Ca₆Pd₅ in C2/m | r2SCAN-L | theoretical band gap Eg: 0.00 eV
Cs₂AuBr₅ in P4/mmm | HSE06 | theoretical band gap Eg: 0.00 eV
V₄Ru₅Zn in R-3m | r2SCAN | theoretical band gap Eg: 0.00 eV
RaGaAlSe₄ in P4/nbm | HSE06 | theoretical band gap Eg: 3.00 eV
BaPb₂Br₆ in P-31m | r2SCAN+rVV10 | theoretical band gap Eg: 3.62 eV
pyrochlore Nd₂Pt₂O₇ | HSE06 (remark: 4f levels left out) | theoretical band gap Eg: 2.69 eV
Bi2TeS5 in Cmcm | HSE06 with spin-orbit coupling | theoretical band gap Eg: 0.62 eV
PdSi₁₅C₁₆ in I-42m | r2SCAN | theoretical band gap Eg: 0.08 eV
Sc₁₂Ni₆Te in Im-3 | r2SCAN+rVV10 | theoretical band gap Eg: 0.00 eV
AsTeS₂ in P1 | HSE06 | theoretical band gap Eg: 0.57 eV
BiAuO₂ in Cmcm | HSE06 | theoretical band gap Eg: 1.48 eV
Cu16MgZn7Ge8S32 in P-42m | r2SCANh | theoretical band gap Eg: 1.55 eV
Al2Te2Se in Imm2 | DD-r2SCANH with spin-orbit coupling | theoretical band gap Eg: 2.99 eV
SrCd2As2 in P-3m1 | HSE06 | theoretical band gap Eg: 0.87 eV
Zn2SiS4 in I-42m | HSE06 | theoretical band gap Eg: 3.99 eV
Cr₃AlB₄ in Pmmm | r2SCAN | theoretical band gap Eg: 0.00 eV
Mg₄ZnO₅ in C2/m | HSE06 | theoretical band gap Eg: 5.41 eV
TaNi₁₅Sb₄ in P4/mmm | r2SCAN | theoretical band gap Eg: 0.00 eV
V3O5 in P2/c | HSE06 | theoretical band gap Eg: 1.92 eV; vs measured: optical gap = 0.62 eV (semiconducting low-temperature phase, single crystal, 296 K, direct-transition plot, approximate, reflectance)
rubidium metavanadate in Pbcm | r2SCAN+U | theoretical band gap Eg: 3.49 eV; vs measured: band gap = 3.1 eV (powder, 295 K, diffuse reflectance)
Ta₂S in Pbcm | r2SCAN | theoretical band gap Eg: 0.00 eV
Tl₂ZnSiTe₄ in I-42m | HSE06 | theoretical band gap Eg: 0.98 eV
Bi2In3S7 in Cmc21 | HSE06 with spin-orbit coupling | theoretical band gap Eg: 0.00 eV
Sm₂Fe₁₅Co₂ in Cm | r2SCAN (remark: 4f levels left out) | theoretical band gap Eg: 0.00 eV
YTiSbO₆ in P312 | HSE06 | theoretical band gap Eg: 4.64 eV
low-temperature monoclinic bismuth(III) phosphate | HSE06 | theoretical band gap Eg: 5.34 eV; vs measured: band gap = 3.92 eV (powder, diffuse reflectance)
LaB2O4F in Pbca | HSE06 | theoretical band gap Eg: 7.65 eV
NbV₂P in Cmcm | r2SCAN+rVV10 | theoretical band gap Eg: 0.00 eV
Cu2MgGeTe3S in Cm | HSE06+D3 | theoretical band gap Eg: 1.19 eV
PdIn₂₄As₇Se₂₄ in P1 | HSE06 | theoretical band gap Eg: 0.40 eV
Ag2HgSiSeS3 in Pc | DD-r2SCANH with spin-orbit coupling | theoretical band gap Eg: 2.09 eV
Ag₂CdSnTe₃S in Cm | G0W0 with spin-orbit coupling | theoretical band gap Eg: 0.47 eV